First-principles data

Mg3Be4As4Se (space group R-3m, #166) by diffusion Monte Carlo on cohesion (with LDA's fixed nodes) => DMC atomization energy per atom 3.30 eV/atom
(1 0 2)-oriented α-potassium nitrate surface (space group Pnma, #62) by r2SCAN+rVV10 => surface energy per unit area 0.2 J/m²
nickel sesquioxide (Ni2O3) (space group Fdd2, #43) by r2SCAN+U => compression modulus 185 GPa
Th3Pt4Sb4 (space group P-43m, #215) by r²SCAN => calculated density 10.62 g/cm^3, energy above the convex hull of competing phases 207 meV/atom, atomisation energy per atom 5.59 eV/atom
Li9MnF10 (space group Cmmm, #65) by HSE06 => total magnetic moment per atom 0.0 μB per atom
CaIn3Ge4 (space group P3m1) by r²SCAN => volume per atom 25 Å³/atom
VCrGe2 (space group P21/c, #14) by r²SCAN => calculated energy gap 0.0 eV
Nb4As3 (space group Cmcm, #63) by r²SCAN => volume per atom 18 Å³/atom; vs observed: volume 17.33 Å³/atom (diffraction)
Y2PtZrO6 (space group Cm, #8) by r²SCAN => compression modulus 177 GPa
Li2Mn(O2)3 (space group R-3, #148) by r2SCAN+U => elastic shear modulus 52 GPa, E 127 GPa
LuYCo2C2 (space group P-4m2), (101) surface by r²SCAN => surface energy per unit area 1.9 J/m²
calcium metaborate (CaB2O4) (space group P21/c, #14) by an optimally tuned hybrid => calculated energy gap 10.2 eV